Computed values

r2SCAN run on zirconium carbide (ZrC) (space group No. 191) finished: formation enthalpy = -0.3 eV atom⁻¹; vs expt.: ZrC (Fm-3m): formation enthalpy = -44.1 kcal/mol (298 K)
DD-r²SCANH+SOC run on CsRbSn2Br6 (space group R32) finished: theoretical electronic band gap = 1.6 eV
HSE06 run on Co2Sb2Zr (space group No. 139) finished: D(E) averaged from about 0.2 eV below to about 0.2 eV above EF = 0.300 states/eV per atom, spin polarization around the Fermi energy = -33.36 %, maximum atom-resolved spin moment = 1.024 μ_B
N12 run on AgCdCuSSnTe3 (space group No. 1) finished: volume per atom = 29 Å^3/atom
r2SCAN run on Rb2S2Te (space group No. 36) finished: lowest optical-branch frequency at the BZ center (negative for an imaginary mode) = 45.39 cm⁻¹, direction-averaged optical dielectric constant = 4.703, polarization-averaged long-wavelength refractive index = 2.169
r2SCAN run on Al5P2As2Sb (space group I-4m2) finished: theoretical minimum direct band gap = 1.457 eV
optB88-vdW run on ordered Cd0.6Zn0.4Te (space group No. 160) (remark: doubtful: it includes the strain energy of another functional's geometry) finished: formation enthalpy = -0.4 eV atom⁻¹
r²SCAN+rVV10 run on CoCu5 (space group No. 12) finished: net magnetization = 0.3 μB per atom
optPBE-vdW run on SrCu2S2 (space group I4/mmm) finished: lowest optical-branch frequency at the BZ center (negative for an imaginary mode) = 64.63 cm⁻¹
HSE06 run on SnSi3O8 (space group Cmmm), on the lattice of GeSi3O8 finished: theoretical electronic band gap = 6.7 eV
PET-MAD-S 1.6 (machine-learned potential) run on Ag2Rb2SeTe (space group No. 187) finished: volume per atom = 32 Å^3/atom
LDA run on Ag (space group Fm-3m), -2% uniaxial strain along [110] finished: theoretical electronic band gap = 0.0 eV; vs expt.: unstrained Ag (Fm-3m): band gap = 0 eV (a metal, no gap)
HSE06 run on CeScSi (space group No. 139) (remark: doubtful: it includes the strain energy of another functional's geometry) finished: formation enthalpy = -0.9 eV atom⁻¹
PET-OMAD-S+D3(BJ) (machine-learned potential) run on iodine trichloride (ICl3) (space group No. 2), 6 GPa finished: volume per atom = 22 Å^3/atom; vs expt.: ICl3 (P-1) at ambient pressure: volume = 29.24 Å³/atom (123 K, diffraction)
PBEsol+SOC run on CuFeN (space group No. 129) finished: net magnetization = 0.7 μB per atom
r2SCAN run on ordered CdS0.5Te0.5 (space group No. 31), 1 GPa finished: lowest optical-branch frequency at the BZ center (negative for an imaginary mode) = 31.32 cm⁻¹